Compound	Symmetry	Case	experiment	Theory	Remark	Result
SnGe₆Si	R3m	(11-20) biaxial strain, ε = +1%	-	r2SCAN	-	density of states within about 0.2 eV of the Fermi energy 0.013 states/eV per atom
Au₄Ag	C2/m	+1.5% strain along [010], no Poisson relaxation	-	PBE	-	density of states within about 0.2 eV of the Fermi energy 0.272 states/eV per atom
Ge₂Ga₂Te₅	P-3m1	-	-	LDA	doubtful: the k-mesh, or the interpolation on it, may be too coarse	density of states within about 0.2 eV of the Fermi energy 0.348 states/eV per atom
TiHfCN	R-3m	uniaxial [11-20] strain of -1%	-	PBE	-	density of states within about 0.2 eV of the Fermi energy 0.308 states/eV per atom
stannite Cu₂MnSnS₄	-	uniaxial [100] strain of +1.5%	Cu2MnSnS4 (I-42m): ordered moment = 4.28 μB (for Mn, at 2 K, by neutron diffraction, on a single crystal)	PBE	-	density of states within about 0.2 eV of the Fermi energy 0.120 states/eV per atom; spin polarisation of the electronic states near the Fermi level 18.01 %; maximum atom-resolved spin moment 3.961 μ_B; strain energy 0.617 meV per atom
HfTiSi₄	Amm2	uniaxial [100] strain of +2.4%	-	LDA	-	density of states within about 0.2 eV of the Fermi energy 0.244 states/eV per atom
Ag₂NiSn	Fm-3m	-	-	r2SCAN	-	density of states within about 0.2 eV of the Fermi energy 0.482 states/eV per atom; average Fermi velocity 6.850 10⁵ m/s
TiSi	Cmmm	uniaxial [001] strain of -2.4%	-	PBEsol	-	density of states within about 0.2 eV of the Fermi energy 0.585 states/eV per atom; average Fermi velocity 4.513 10⁵ m/s; strain energy 4.689 meV per atom; uniaxial stress (tension positive) -4.223 GPa
TaMoS₂Se₂	P-6m2	-	-	optB88-vdW	-	density of states within about 0.2 eV of the Fermi energy 0.450 states/eV per atom
CuO	P42/mmc	-1.5% biaxial strain in the (001) plane	-	r2SCAN	-	density of states within about 0.2 eV of the Fermi energy 0.563 states/eV per atom; average Fermi velocity 2.910 10⁵ m/s
BaAg₂Pb	R-3m	-	-	r2SCAN+D3(BJ)	-	density of states within about 0.2 eV of the Fermi energy 0.286 states/eV per atom; average Fermi velocity 7.246 10⁵ m/s
Mg₂HgZnO₄	P4mm	-	-	PBE+D3	doubtful	density of states within about 0.2 eV of the Fermi energy 0.041 states/eV per atom
Pd₂Ni₂GeSi₃	Pm	(001) biaxial strain, ε = +1.5%	-	PBE	-	density of states within about 0.2 eV of the Fermi energy 0.310 states/eV per atom
V2SSe3	P3m1	on the lattice of W2SSe3	-	PBE+D3(BJ)	-	density of states within about 0.2 eV of the Fermi energy 0.369 states/eV per atom; spin polarisation of the electronic states near the Fermi level -17.95 %; maximum atom-resolved spin moment 0.832 μ_B
PbSiSb2	R3m	at 1 GPa	-	SCAN	doubtful: the k-mesh, or the interpolation on it, may be too coarse	density of states within about 0.2 eV of the Fermi energy 0.356 states/eV per atom
B2 LiAu	-	applied [001]–[110] shear of +2.4%	-	PBE	-	density of states within about 0.2 eV of the Fermi energy 0.237 states/eV per atom; average Fermi velocity 11.14 10⁵ m/s; strain energy 1.052 meV per atom; τ 0.947 GPa